Computed values

| Compound | Space group | System | lab value | Theory | Remark | Result |
|---|---|---|---|---|---|---|
| zirconium germanate | P4/nbm, no. 125 | biaxially strained by +2% in the (001) plane, cell otherwise fixed | - | HSE06 | doubtful | CBM effective mass 1.26 m₀ |
| TiSn3S7Se | R3m, no. 160 | +2% [0001] uniaxial strain | - | HSE06 | - | calculated E_g^dir 1.424 eV; energy relative to the unstrained structure 2.344 meV/atom; σ (uniaxial, tension positive) 1.728 GPa |
| Rb2LaReN4 | I-4, no. 82 | - | - | PBEsol | - | calculated E_g^dir 1.943 eV |
| SrCaFeN2 | C2/m, no. 12 | - | - | AK13 | - | net spin moment 0.00 Bohr magnetons per atom |
| K2MgCl2I2 | I4/mmm, no. 139 | P = 0.5 GPa | - | GW (G0W0@PBEsol) | - | calculated band-gap energy 6.02 eV |
| V2IrRh | Cmmm, no. 65 | [100]–[001] shear strain: +3.6% | - | r2SCAN | - | avg. NN distance r_NN 2.467 Å; min. Ir–1NN distance 2.598 Å; d_max from Ir to its first coordination shell 2.915 Å |
| Sn4PbTe5 | I4/mmm, no. 139 | - | - | PET-OMat-S (machine-learned potential) | - | heat of formation -0.32 eV atom⁻¹ |
| Ni5AlSe2 | I4/mmm, no. 139 | biaxially strained by +1.5% in the (001) plane | - | rev-vdW-DF2 | - | D(E) averaged from about 0.2 eV below to about 0.2 eV above E_F 0.599 states/eV per atom; energy relative to the unstrained structure 2.775 meV/atom; mean in-plane stress σ_∥ (positive = tensile) 1.956 GPa |
| BiInS3 | R3m, no. 160 | with the lattice vectors of BiInSe3 | BiInS3 (Pnma): band gap = 1.3 eV (film, 500 nm, optical absorption) | HSE06+D3 | - | calculated band-gap energy 1.84 eV |
| LiCd2InSe4 | I-42m, no. 121 | biaxially strained by +3% in the (001) plane | - | PBEsol | - | CBM effective mass 0.12 m₀ |
| Fe3InSn2 | P6/mmm, no. 191 | - | - | PBEsol | not the ground state | D(E) averaged from about 0.2 eV below to about 0.2 eV above E_F 0.600 states/eV per atom; spin polarization around the Fermi energy -29.84 %; Voigt–Reuss–Hill shear modulus 67.19 GPa; Hill Young's modulus E_H 169.6 GPa; elastic stiffness c11 221.2 GPa; elastic stiffness c12 93.30 GPa |
| D019 Fe3Ga | P63/mmc | -3% biaxial strain in the (0001) plane | - | PBEsol+SOC | - | net spin moment 1.48 Bohr magnetons per atom |
| BaCo2F6 | P-31m | - | - | r2SCAN | - | a-axis lattice constant 5.395 Å; lattice constant c 5.560 Å; crystallographic density D_x 4.374 g/cc; avg. NN distance r_NN 2.103 Å |
| lithium aluminum selenide | Aem2, no. 39 | - | - | HSE06 | - | V/N 23.3 Å³/atom |
| Ca2NiN2 | I4/mmm, no. 139 | - | volume = 15.56 Å³/atom (297 K, diffraction) | PET-OMat-S (machine-learned potential) | - | V/N 15.5 Å³/atom |
| Zn4SnTe4Se | Cm | - | - | GLLB-SC | - | calculated E_g^dir 2.189 eV |